- IrCu3Al3 (R3m): LDA V/N 13.0 Å³ per atom
- AuCl3 (P21/c): rev-vdW-DF2 V/N 25.9 Å³ per atom [measured: volume = 26.81 Å³/atom (diffraction)]
- orthorhombic YBO2Se (Cmc2_1), uniaxial [010] strain of -1.2%: r2SCAN V/N 19.2 Å³ per atom
- monoclinic Zn3Mg2Se3Te2 (Cm): HSE06 V/N 26.8 Å³ per atom
- Sc2GeSe (Cmcm): PET-MAD-S 1.6 (machine-learned potential) V/N 19.7 Å³ per atom
- tetragonal Ti3SnPb2O9 (P4/mmm), at 2 GPa: PBEsol V/N 11.9 Å³ per atom
- trigonal LaCu3As2 (P-3m1): r2SCAN V/N 17.4 Å³ per atom
- Ti2NbWC3 (Cm), -1.2% biaxial strain in the (001) plane: r2SCAN V/N 11.5 Å³ per atom
- monoclinic NiGe (C2/m), (001) in-plane biaxial strain of +0.5%: PBEsol V/N 13.2 Å³ per atom [measured: unstrained NiGe (Pnma): volume = 13.40 Å³/atom (diffraction)]
- orthorhombic SnRh (Pnma), (100) in-plane biaxial strain of +1.2%: PBEsol V/N 18.6 Å³ per atom [measured: unstrained SnRh (P213): volume = 16.92 Å³/atom (diffraction)]
- hexagonal SnSc3C2 (P6_3/mmc): r2SCAN+D3(BJ) V/N 16.4 Å³ per atom
- orthorhombic InFe2Y2 (Cmmm), (010) in-plane biaxial strain of -1.6%: r2SCAN+rVV10 V/N 20.1 Å³ per atom